DFT results

Compound & Space group & System & Theory & Result & experiment \\
\hline
monoclinic Cs1 O8 Sb2 Ta1 & C2/m, no. 12 & in the unit cell of CsTaAs$_2$O$_8$ & r2SCAN & onset energy of strong light absorption (abs. coeff. 10/μm) 3.825 eV; R(589 nm) 10.41 %; n(589 nm) 1.953; extinction coefficient at 589 nm 0.000; n(193 nm) 1.920; extinction coefficient at 193 nm 0.820 & - \\
corundum-type Mg$_4$Nb$_2$O$_9$ & - & - & HSE06 & formation enthalpy -2.9 eV/atom & formation enthalpy -3.057 eV/atom (powder, DSC heat of reaction of MgO with Nb2O5) \\